Calculated properties

Cd3PbSeTe3 (P3m1) by PET-OMat-S (machine-learned potential) -> formation energy from the elements -0.42 eV/atom
GaAl2Bi3 (P3m1), on the lattice of GaAl2Sb3 by PET-OMat-S (machine-learned potential) -> G_H 20.22 GPa, Hill-averaged Young's modulus 54.57 GPa, elastic stiffness constant C11 93.04 GPa, elastic stiffness constant C12 47.12 GPa, elastic stiffness constant C13 41.36 GPa, elastic stiffness constant C33 98.16 GPa
barium calcium nitride (BaCaN4) (C2), +3% shear strain between [001] and [010] by WC -> average DOS within approximately ±0.2 eV of the Fermi level 0.441 states/eV per atom
Mg3Zn3S4Se2 (P3m1), -2% uniaxial strain along [1-100] by HSE06 -> V/N 22.2 Å³ per atom
orthorhombic SrCuO2, at 10 GPa by r²SCAN -> lattice parameter a 3.388 Å, b lattice parameter 16.02 Å, lattice constant c 3.853 Å, density 5.816 g/cm3, mean NN distance 2.015 Å, smallest first-neighbour distance of copper 1.872 Å [experimental value: SrCuO2 (Cmcm): a = 3.58, b = 16.33, c = 3.92 Å (on the paper's own axes); SrCuO2 (Cmcm) at ambient pressure: density = 5.32 g/cm³ (single crystal, X-ray density)]
lead nickel fluoride (Pb2NiF6) (P-3m1), on the lattice of Ba2NiF6 by r²SCAN -> total magnetic moment per atom 0.22 Bohr magnetons per atom
Al6P2AsSb3 (P3m1) by r2SCAN+D3(BJ) -> computed bandgap 0.63 eV
MgZnSiO4 (Cm) by MACE-MPA-0+D3(BJ) (machine-learned potential) -> G_H 62.60 GPa, Hill-averaged Young's modulus 167.2 GPa, Voigt-Reuss-Hill Poisson ratio ν_VRH 0.335, polycrystalline P-wave velocity 7.780 km/s, transverse sound velocity v_t of the polycrystalline aggregate 3.875 km/s, Debye temperature from elastic constants 594.1 K